crystal, space group, lab value, method, remark, formation energy [eV atom⁻¹]
BSH, #11, -, RPA@r²SCAN, -, -0.34
SrLaNb2O6, #121, -, r²SCAN+rVV10, -, -3.12
trititanium aluminide, #59, Ti3Al (P63/mmc): formation enthalpy = -96 kJ/mol, DFT (LDA), -, -0.27
NaCl-type beryllium sulphide, -, "BeS (F-43m): formation enthalpy = -56.1 kcal/mol, or -1.22 eV/atom (298 K)", DFT-PBEsol, -, -0.62
ordered Sr0.25Ca0.75O, #221, -, DFT-HSE06, -, -2.90
B3P2N, P3m1, -, DFT-PBEsol, -, -0.34
half-Heusler CoNbSb, -, -, DFT (LDA), -, -0.27
Cu2CdSiS2Se2, C2, -, DFT-PBEsol, -, -0.46
InN, R3m, InN (P63mc): formation enthalpy = -4.8 kcal/mol (298 K), DFT-r2SCAN, -, -0.09
Hf5BN4, #87, -, DFT-r2SCAN, -, -1.72
Hg3As2BrCl, #1, -, rVV10, -, -0.30
Zr2NbNi2, #71, -, optPBE-vdW, -, -0.25
Rb2NaLiZn2Se4, #21, -, optB88-vdW, -, -1.07
MgZnSi2P4, #82, -, DFT-PBEsol, -, -0.35
Pt2GaSi, #123, -, DFT-HSE06, doubtful: it includes the strain energy of another functional's geometry, -0.50
chromium dinitride, #187, -, DFT-r2SCAN, -, -0.33
HfRu3B, #221, -, MACE-MPA-0 (machine-learned potential), -, -0.50
Ag2InSnSb2, #160, -, DFT-PBEsol, -, 0.04
V3PdN, #221, -, DFT-r2SCAN, -, -0.69
SrRh3Ga2, #191, -, AM05, -, -0.60
SrMg2P2, #164, -, SOGGA, -, -0.91
Ba3P2, P-3m1, "Ba3P2 (phase not stated): formation enthalpy = -118 kcal/mol, or -1.023 eV/atom (298 K)", BEEF-vdW, -, -1.04
Na2YAsO4, #10, -, DFT-r2SCAN, -, -2.09
Au6InSn, #225, -, rev-vdW-DF2, doubtful: it includes the strain energy of another functional's geometry, 0.00